Simulation summary

LAK predicts that NiWO4 (nickel tungsten oxide) (P2/c, monoclinic) (-2% biaxial strain in the (010) plane) has a largest spin moment on one atom of 1.685 μB. Experiment gives unstrained NiWO4 (P2/c) an ordered moment of 2.25 μB (single crystal, for Ni, single-crystal neutron diffraction). SevenNet-l3i5 (machine-learned potential) gives NaAlSiO4 (I-4, tetragonal) (I-4 order with 33% unlike pairs) a volume of 14.0 Å³ per atom. Measurements on NaAlSiO4 (P32) find a volume of 13.44 Å³/atom (300 K, diffraction). PBEsol gives Y4CoCuS2 (Amm2) a formation energy of -1.19 eV per atom. PBEsol predicts that BaRuO4 (barium ruthenium oxide) (I41/amd, tetragonal) (remark: doubtful) has an electron effective mass of 2.53 electron masses.